C24H18N4 (P-1): theory against experiment

Volume
- calculated, r2SCAN+rVV10: 9.41 Å³/atom
- experiment: 10.12 Å³/atom (293 K, diffraction)